DFT results

With PBE+D3, we obtain for thortveitite-type Ge2In2O7 (C2/m, No. 12) a computed lowest direct bandgap of 1.739 eV. In experiments on it, the band gap is 4.43 eV.

With PBE+D3, we obtain for CdZn2O3 (Cm) (-1.5% uniaxial strain along [100]) a strain energy of 0.747 meV per atom and a uniaxial stress (tension positive) of -1.209 GPa.

With GGA-PBE, we obtain for cubic LiNZn (F-43m, No. 216) a wavenumber of the lowest-lying optical phonon at the Brillouin zone centre (negative if imaginary) of 321.4 cm⁻¹.

Calculations on LiAgCoF4 (P2) with r²SCAN yield a maximum spin magnetic moment on a single atom of 2.760 μ_B.

Calculations on cubic O3PbTi (Pm-3m, No. 221) (on the lattice of PbHfO3) with GGA-PBEsol (remark: without LO-TO splitting) yield a highest phonon wavenumber at q = 0 (without LO–TO splitting) of 389 cm⁻¹. As measured, unstrained O3PbTi (tetragonal perovskite, P4mm) has a highest zone-centre phonon of 626.8 cm⁻¹ (ceramic, 300 K, unpolarised Raman).

Calculations on orthorhombic GeSe8Si2Sn (Pmmm, No. 47) with GGA-PBEsol yield a formation energy from the elements of -0.06 eV/atom.

Calculations on orthorhombic Ag2AuIn2 (Aea2, No. 41) (at 4 GPa) with r²SCAN (remark: doubtful) yield a density of states N(E) averaged over approximately E_F ± 0.2 eV of 0.360 states/eV per atom.

Calculations on Hf3ZrO8 (Pmm2) (+3% uniaxial strain along [010]) with GGA-PBE yield a V/N of 11.4 Å³ per atom.

Calculations on Ga2Al2N3P (P3m1) with GGA-PBEsol (remark: doubtful: it includes the strain energy of another functional's geometry) yield a formation energy from the elements of -0.83 eV/atom.

With GGA-PBEsol, we obtain for W3MoO12 (P4/mmm) (-0.5% biaxial strain in the (001) plane) a V/N of 13.6 Å³ per atom.

Calculations on MoSSe (P-6m2) (-1% uniaxial strain along [0001]) with GFN1-xTB (tight binding) (remark: doubtful: it relaxed to a cell whose proportions differ from the given one's by over 8%; without LO-TO splitting) yield a highest phonon wavenumber at q = 0 (without LO–TO splitting) of 390 cm⁻¹. In experiments on MoSSe (Janus 2H-type monolayer, P3m1), the highest zone-centre phonon is 444 cm⁻¹ (monolayer, 10 K, Raman).

With PET-OMat-S+D3(BJ) (machine-learned potential), we obtain for rhombohedral Hg6MgSSeTe6Zn (R3m, No. 160) (-0.75% biaxial strain in the (0001) plane) a V/N of 31.4 Å³ per atom.